Calculated properties

spinel zinc chromite | PBEsol+U (remark: on the crystal relaxed again in that) | ion-clamped dielectric constant: 5.12
NaCl-type potassium iodide | DFT-PBEsol | ion-clamped dielectric constant: 2.95 [experiment: electronic permittivity = 2.65 (290 K)]
orthorhombic YFO in Pnma | revPBE+D3 | ion-clamped dielectric constant: 11.1
muriate of potash, on the r2SCAN+rVV10 structure | hybrid DFT (HSE06) (remark: on the structure from r²SCAN+rVV10) | ion-clamped dielectric constant: 2.25 [experiment: electronic permittivity = 2.2 (298 K)]
rhombohedral potassium iodate in R3m | r²SCAN0 | ion-clamped dielectric constant: 3.04
LiGaO2 in Pna21 | PBE+D3 | ion-clamped dielectric constant: 3.34 [experiment: electronic permittivity = 3.05 (along a)]
Ca4GdO(BO3)3 in Cm | HSE06+D3 | ion-clamped dielectric constant: 2.93
double perovskite Ba2MgWO6 in Fm-3m | DFT (r2SCAN) | ion-clamped dielectric constant: 4.22
Sr2CuO2Br2 in I4/mmm, on the r2SCAN+rVV10 structure | hybrid DFT (HSE06) (remark: on the structure from r²SCAN+rVV10) | ion-clamped dielectric constant: 3.97
Cs2W3O9(TeO3) in P6_3 | hybrid DFT (HSE06) | ion-clamped dielectric constant: 3.75
Mn4Nb2O9 in P-3c1 | PBE+D3 (remark: D3 may have made this false) | ion-clamped dielectric constant: 7.60
orthorhombic perovskite samarium scandium oxide | revPBE+D3 | ion-clamped dielectric constant: 4.81